According to PBEsol, trigonal HgZn2S2Se (P3m1, No. 156) has a volume of 22.2 Å³ per atom.

At the MACE-MPA-0 (machine-learned potential) level, monoclinic TiMo6 (C2/m, No. 12) shows a volume of 15.7 Å³ per atom.

According to PBEsol, tetragonal ordered Hf0.2Zr0.8Zn (P4/mmm, No. 123) has a volume of 17.7 Å³ per atom.

At the PBEsol level, monoclinic Ta2TiNb3W8Cr2 (Pm, No. 6) shows a volume of 15.7 Å³ per atom.

At the r2SCAN level, tetragonal Cu8As (I4/mmm, No. 139) shows a volume of 12.0 Å³ per atom.

According to PET-OMAD-S (machine-learned potential), michenerite (PdBiTe) has a volume of 24.6 Å³ per atom.

At the r2SCAN level, Ag4Al3InSe8 (C2) shows a volume of 25.4 Å³ per atom.

According to vdW-DF2, orthorhombic W2Mo4AlGa (Pmmm, No. 47) has a volume of 16.3 Å³ per atom.

According to mBEEF, Zn2Si2As3P (C2) has a volume of 20.9 Å³ per atom.

According to r2SCAN, Ti4GeSi (P4/mcc) has a volume of 15.8 Å³ per atom.

At the r2SCAN level, rhombohedral CsLaS2 (R-3m, No. 166) shows a volume of 32.9 Å³ per atom.

According to PET-OMAD-S (machine-learned potential), orthorhombic TaIr (Pmma, No. 51) has a volume of 15.6 Å³ per atom. As measured, TaIr (Pmma) has a volume of 15.47 Å³/atom (diffraction).

According to PET-OMAD-S (machine-learned potential), orthorhombic Hg3TeSe2 (Cmc21, No. 36) has a volume of 30.7 Å³ per atom.

At the r2SCAN level, Zr3C2 (R-3m) shows a volume of 15.7 Å³ per atom.

At the SevenNet-0+D3(BJ) (machine-learned potential) level, lithium tungstate-IV (C2/c, No. 15) shows a volume of 10.6 Å³ per atom. Experiment gives it a volume of 10.36 Å³/atom (diffraction).

According to N12, tetragonal Cs3NaLa2Ru2O12 (P-4m2, No. 115) has a volume of 15.6 Å³ per atom.

According to r2SCAN, tetragonal cadmium germanium arsenide (P-4m2, No. 115) has a volume of 25.4 Å³ per atom.

At the PBEsol level, TaAu2Cu (P4mm) shows a volume of 15.7 Å³ per atom.

According to r2SCAN, Sr2Ir4CuSb3 (P-4m2) has a volume of 20.9 Å³ per atom.

At the HSE06 level, Zr3Co3Zn2Hg (Amm2) (remark: doubtful: the cell isn't fully relaxed) shows a volume of 17.0 Å³ per atom.

At the PET-OMat-S (machine-learned potential) level, Ni3GaC (R-3m) shows a volume of 10.7 Å³ per atom.

At the r2SCAN level, TaNbTe8 (P422) shows a volume of 30.3 Å³ per atom.

At the PBEsol level, monoclinic MnAu6Cd2 (C2/m, No. 12) (remark: not the ground state) shows a volume of 17.2 Å³ per atom.

At the PET-OMat-S (machine-learned potential) level, triclinic Cd3Hg3S4Se2 (P1, No. 1) shows a volume of 27.8 Å³ per atom.

According to SevenNet-0 (machine-learned potential), tetragonal Rh4CuAl5 (P4/mmm, No. 123) has a volume of 13.5 Å³ per atom.

At the TM level, rhombohedral HgSiO3 (R-3c, No. 167) shows a volume of 9.6 Å³ per atom.

At the SCAN level, cubic Hf6InGaN (F-43m, No. 216) shows a volume of 18.4 Å³ per atom.

According to r2SCAN, monoclinic Ag2CdAlTe4 (C2, No. 5) has a volume of 32.0 Å³ per atom.

According to r2SCAN, monoclinic Y5ZrN6 (C2/m, No. 12) has a volume of 14.1 Å³ per atom.

According to rVV10, UNI (P4/nmm) has a volume of 24.5 Å³ per atom. In experiments on it, the volume is 24.43 Å³/atom (diffraction).

At the r2SCAN level, Hg3Zn2SeTe4 (Imm2) shows a volume of 31.3 Å³ per atom.

At the PBEsol level, tetragonal Ca4GeTe5 (I4, No. 79) shows a volume of 30.4 Å³ per atom.